First-principles data

r2SCAN meta-GGA run on rhombohedral Co7La2 finished: energy relative to the most stable decomposition products = 91 meV per atom, Fermi-level density of states = 0.90 per eV per atom
HSE06 hybrid DFT run on cubic ordered RbMg0.5Hg0.5F3 (Fm-3m) finished: calculated band gap E_g = 5.15 eV
r2SCAN meta-GGA run on monoclinic AuNbO6Sr2 (P2_1/c) finished: heat of formation = -2.33 eV atom⁻¹
HSE06 hybrid DFT run on delafossite CuGaO2 finished: calculated direct band gap = 3.80 eV, ρ = 6.25 g/cm³; vs experiment: density = 6.034 g/cm³ (X-ray); CuGaO2 (Pna21): optical gap = 1.47 eV (at an unstated temperature, by diffuse reflectance, on a powder)
r2SCAN meta-GGA run on tetragonal BO4V (I-4) finished: ρ = 2.48 g/cm³, atomisation energy per atom = 6.16 eV atom⁻¹
r²SCAN+rVV10 run on rhombohedral PbTe3Tl4 (R-3m) finished: net magnetic moment μ = 0.00 μB per atom
r²SCAN+U+rVV10 run on triclinic F4KMn (P-1) finished: V/N = 13.4 A^3/atom; vs experiment: F4KMn (P21/c): volume = 14.23 Å³/atom (diffraction)
r2SCAN meta-GGA run on cubic Be4MnPt (F-43m) finished: maximum local magnetic moment = 3.72 μ_B, magnetisation μ_0M = 0.00 T, absolute DOS spin polarization at E_F = 0.0 %, energy advantage of parallel spin alignment over the best alternative arrangement = -171 meV per magnetic atom